Calculated properties

We ran GW (G0W0 from PBE) on caesium selenide (Cs2Se) [P2_1/c, no. 14] and found that its calculated band gap is 3.03 eV. When delta-MoN [P63mc] (+0.5% biaxial strain in the (0001) plane) is calculated with r2SCAN, the calculated band gap is 0.00 eV. Experimentally, unstrained MoN (hexagonal, ordered, P63mc) has a band gap of 0 eV (a metal, no gap). When Ge3SiO8 [C2, no. 5] ((001) in-plane biaxial strain of -1%) is calculated with HSE06@PBE, the calculated band gap is 5.78 eV. When SnGeSi2O8 [Pm, no. 6] ((010) in-plane biaxial strain of -1%) is calculated with GW (G0W0 from PBE), the calculated band gap is 4.22 eV. When Sn5S8Se2 [P-3m1, no. 164] (P-3m1 ordering, 20% unlike pairs) is calculated with HSE06@PBE, the calculated band gap is 1.46 eV. As measured, SnS1.6Se0.4 (alloy, P-3m1) has a band gap of 1.9 eV (300 K, piezoreflectance). We ran HSE06 on Cs4HfGeCl12 [R-3m, no. 166] and found that its calculated band gap is 3.96 eV. We ran PBE on Ir3Rh [C2/m, no. 12] (applied [100]–[010] shear of +1.12%) and found that its calculated band gap is 0.00 eV. We ran HSE06 on In2GaAlAs4 [Pm, no. 6] ((100) in-plane biaxial strain of -1.5%) and found that its calculated band gap is 0.71 eV.